Crystal & Space group & Method & Remark & Result & experimental value \\
\hline
Pt₃O₁₁N₂ & P312, trigonal & r2SCAN+D4 & - & density 5.99 g/cm³; energy above competing phases 89 meV/atom & - \\
CaGe₂O₅ & P1̄, triclinic & DFT-r2SCAN & - & hole mass in the heaviest direction 7.60 mₑ; holes' distance to the next band at their edge 0.36 eV; electrons' least distance to the next band, among the states near their edge 2.43 eV; holes' least distance to the next band, among the states near their edge 0.17 eV & - \\
In₂SbTe & P4/mmm, tetragonal & r2SCAN+rVV10 & - & volume 28.5 Å³/atom & - \\
Pr₄O₅Se & Pm, monoclinic & DFT-r2SCAN & - & density 6.53 g/cm³; energy above competing phases 88 meV/atom & - \\
Rh₂LaSi₂ & I4/mmm, tetragonal & DFT-r2SCAN & - & phonon-limited resistivity at 300 K along the best direction in r2SCAN 15.42 μΩ cm; ratio of the highest to the lowest resistivity by direction in r2SCAN 2.14; phonon-limited resistivity at 77 K by Ziman's formula in r2SCAN 3.22 μΩ cm; rise of the phonon-limited resistivity with temperature at 300 K in r2SCAN 0.38 % per K; Drude lifetime of the electrons at 300 K in r2SCAN 12.2 fs; plasma energy in r2SCAN 4.10 eV & - \\
Ir₂Y₂C & Pmmm, orthorhombic & r2SCAN+rVV10 & - & density 10.67 g/cm³; cohesive energy 6.92 eV/atom; states at Fermi level 0.442 per eV per atom & - \\
demicheleite-(Br) (bismuth thiobromide) & - & r2SCAN+rVV10 with independent particles and r2SCAN+rVV10's gap, where absorption reaches 1 per μm & by direct transitions alone, 0.09 eV above the indirect gap & photon energy at which absorption reaches 1 per μm 2.36 eV & - \\
titanium(IV) oxide & Pnma, orthorhombic & DFT-r2SCAN & - & volume 9.8 Å³/atom & volume = 11.43 Å³/atom (diffraction) \\
ZrCs₄Te₃Se & R3c, rhombohedral & r2SCAN+rVV10 with independent particles and HSE06's gap, at 589 nm & - & birefringence at 589 nm, if that lies below the direct gap 0.080; refractive index at 589 nm, if that lies below the direct gap 2.29 & - \\
PbBa₃N & P4/mmm, tetragonal & DFT-r2SCAN & - & volume 34.4 Å³/atom & - \\
BeCaO₂ & I4̄2d, tetragonal & r2SCAN, of the electrons alone, at long wavelengths & - & refractive index 1.848; birefringence 0.041 & - \\
BaSrPb & Pnma & r2SCAN+rVV10 & - & density 5.76 g/cm³; energy above competing phases -20 meV/atom; cohesive energy 3.18 eV/atom & - \\
Na3NbO4 & P1 & DFT-r2SCAN & without LO-TO splitting & highest zone-center phonon 771 cm-1 & - \\
SnTaSc & I4/mmm, tetragonal & the learned potential PET-MAD, at its own relaxed structure and not DFT's & - & volume in a learned potential, at its own relaxed structure 21.64 Å³ per atom; formation energy in a learned potential, at its own relaxed structures -0.445 eV per atom; energy above rivals in a learned potential, at its own relaxed structures 30 meV per atom & - \\
AlGaCu & P4/nmm, tetragonal & DFT-r2SCAN & - & formation energy -0.12 eV/atom & - \\
tetragonal thallium indium telluride & - & PBEsol, on the structure from r2SCAN+rVV10 & - & electronic permittivity in PBEsol 13.69 & - \\